Simulation summary

Formula	Symmetry	measured	Functional	Result
Zr2Ga3	Fdd2	volume = 17.85 Å³/atom (diffraction)	r2SCAN meta-GGA	volume 17.9 Å³/atom
beta-indium(II) selenide	P63/mmc	-	PBEsol, with the gap widened to HSE06's	electronic permittivity with the gap widened to HSE06's 7.0; static permittivity with the gap widened to HSE06's 9.8